Computed values

Crystal & Space group & Functional & Remark & E_f [eV atom⁻¹] & experiment \\
\hline
Na3Cd2Cl7 & I4/mmm, #139 & SevenNet-0 (machine-learned potential) & - & -1.39 & - \\
sodium hexachloroplumbate & P-3m1, #164 & PET-OMat-S (machine-learned potential) & - & -1.28 & - \\
BaHfAs2 & R-3m, #166 & DFT (LDA) & - & -1.09 & - \\
TiZr2MoN4 & P3m1, #156 & BLYP & doubtful: it includes the strain energy of another functional's geometry & -0.99 & - \\
In5AlN6 & P-4m2, #115 & DFT-PBEsol & - & -0.20 & - \\
Ta3PtB4 & Pmmm & DFT-PBEsol & - & -0.74 & - \\
BaMoRuAs2 & I-4m2, #119 & optB86b-vdW & doubtful: it includes the strain energy of another functional's geometry & -0.51 & - \\
V5MoSi2 & P-4m2, #115 & r2SCAN+SOC & - & -0.51 & - \\
ZnCd4In2S8 & I-4m2, #119 & DFT-r2SCAN & - & -0.81 & - \\
Sc4GeO8 & C2/m, #12 & DFT-r2SCAN & - & -3.29 & - \\
Sc2CrMn2Fe & C2/m & MACE-MPA-0 (machine-learned potential) & - & -0.15 & - \\
TiSiS4 & I4_1/amd, #141 & DFT-r2SCAN & - & -0.93 & - \\
Mo4Ir3Rh & I4/mmm & DFT (LDA) & doubtful: it includes the strain energy of another functional's geometry & -0.28 & - \\
Rb2AuF & R-3m, #166 & SG4 & - & -1.22 & - \\
NbHf3C4 & Pmmm & DFT-HSE06 & doubtful: it includes the strain energy of another functional's geometry & -0.98 & - \\
Zr2Ga & P6_3/mmc, #194 & vdW-DF-cx & - & -0.49 & Zr2Ga (I4/mcm): formation enthalpy = -160 kJ/mol (give or take 0.022, by direct synthesis calorimetry) \\
SrScNiAs2 & I-4m2, #119 & DFT-HSE06 & - & -1.00 & - \\
Pd3In & Pm-3m, #221 & MACE-MPA-0 (machine-learned potential) & - & -0.44 & Pd3In (I4/mmm): formation enthalpy = -212.6 kJ/mol (powder, 320 K, liquid-tin solution calorimetry) \\
MgZnSe2 & Pmma, #51 & MS2 & doubtful: it includes the strain energy of another functional's geometry & -0.91 & - \\
CuAgHgSnSe2Te2 & C2, #5 & DFT-HSE06 & - & -0.30 & - \\
KLiHgS2 & I-4m2, #119 & DFT-PBEsol & - & -0.89 & - \\
Sc3PtGa2Al3 & P-62m & PET-OMat-S (machine-learned potential) & - & -0.83 & - \\
Hf2CAs & P63/mmc & LAK & - & -1.01 & - \\
Ba4Cu2Sb3P & Cm & DFT (LDA) & doubtful: it includes the strain energy of another functional's geometry & -0.77 & - \\
Mg2YAs2 & P-3m1 & DFT-HSE06 & doubtful: it includes the strain energy of another functional's geometry & -1.01 & - \\
La2RuTe & R-3m & PET-OMat-S (machine-learned potential) & - & -0.77 & - \\
gamma-Nb4N3 & I4/mmm & DFT-r2SCAN & - & -1.14 & - \\
TlInBr3 & R3, #146 & DFT-PBEsol & - & -0.89 & - \\
Y4ZnGe3 & P4/mmm & mBEEF & doubtful: it includes the strain energy of another functional's geometry & -0.59 & - \\
Mo3Au2 & I4/mmm & optB86b-vdW & - & 0.17 & - \\
WNi4Cu & F-43m, #216 & MACE-MPA-0 (machine-learned potential) & - & 0.05 & - \\
Nb4RuAlN2 & P-6m2, #187 & TM & doubtful: it includes the strain energy of another functional's geometry & -0.69 & - \\